First-principles data

Calculations on Zr3Ge3N8 (R3) (+1% biaxial strain in the (0001) plane) with r2SCAN yield a calculated band gap of 2.49 eV.

Calculations on L12 Ni3Pt (Pm-3m) with revTPSS yield a calculated band gap of 0.00 eV.

Calculations on Ge4SSe3 (Pm) (+1% strain applied along the [001] axis) with GW (G0W0@PBE) yield a calculated band gap of 0.98 eV. As measured, GeS0.25Se0.75 (alloy, Pnma) has a band gap of 1.27 eV (nanostructure, diffuse reflectance).

Calculations on Ru3Ni3P4 (Pmm2) with r2SCAN yield a calculated band gap of 0.00 eV.

With SCAN, we obtain for SnGe4 (R3m) (+2.4% biaxial strain in the (010) plane) a calculated band gap of 0.00 eV.

With PBE, we obtain for Zn2SSe (P3m1) (P3m1 configuration, 12% heteroatomic pairs) a calculated band gap of 1.44 eV.

With GW (G0W0@PBE), we obtain for Ga2PAs (P3m1) (-1% biaxial strain in the (10-10) plane) a calculated band gap of 1.49 eV. In experiments on unstrained GaP0.5As0.5 (alloy, F-43m), the band gap is 2.05 eV.

With PBE, we obtain for ZrNb7N8 (C2/m) (biaxial ε∥ = +1%, (010) plane) a calculated band gap of 0.00 eV.

With vdW-DF-cx, we obtain for TaVS5 (Amm2) (fixed TaNbS5 cell) a calculated band gap of 0.00 eV.

With r2SCAN, we obtain for TaSi5C4Ge2 (P3m1) a calculated band gap of 0.00 eV.

Calculations on akimotoite (MgSiO3) (R-3) (+3% biaxial strain in the (0001) plane) with GW (G0W0@PBEsol) yield a calculated band gap of 7.95 eV. In the lab, unstrained MgSiO3 (enstatite, Pbca) shows a band gap of 8.8 eV (300 K, normal-incidence specular reflectance).

With GW (G0W0@PBE), we obtain for Ca2AlTaO6 (P4/mmm) a calculated band gap of 3.30 eV.

Calculations on TiMo3N4 (P-6m2) (+1.6% strain applied along the [11-20] axis) with MS2 yield a calculated band gap of 0.00 eV.

Calculations on MnMoCS (P-6m2) with PBE yield a calculated band gap of 0.00 eV.

Calculations on MgCd2ZnTe4 (Cm) (+2% biaxial strain in the (001) plane) with PBE0@PBE yield a calculated band gap of 2.23 eV.

With PW91, we obtain for NaLi2F3 (Immm) a calculated band gap of 7.65 eV.

Calculations on Li2TaNbO6 (C2/m) with HSE06 yield a calculated band gap of 5.12 eV.

With HSE06@PBE, we obtain for KLaZr2O6 (Pmma) (biaxial ε∥ = +1.5%, (001) plane) a calculated band gap of 5.20 eV.

Calculations on Sr2ZrRuO6 (I4/m) (+2.4% uniaxial strain along [001]) with r2SCAN yield a calculated band gap of 0.00 eV.

With PBE+D3, we obtain for B3N2P (Imm2) (+4.5% shear strain between [001] and [100]) a calculated band gap of 0.85 eV.

Calculations on ScAlN2 (P3m1) (pressure: 15 GPa) with GW (G0W0@PBEsol) yield a calculated band gap of 3.16 eV.

Calculations on Cd2HfSiN4 (Pc) with HSE06@PBE yield a calculated band gap of 2.34 eV.

Calculations on Pd9Al2Ge (P-3m1) with PBE yield a calculated band gap of 0.00 eV.

With HSE06@PBE, we obtain for B6N5As (R32) (pressure: 4.5 GPa) a calculated band gap of 2.28 eV.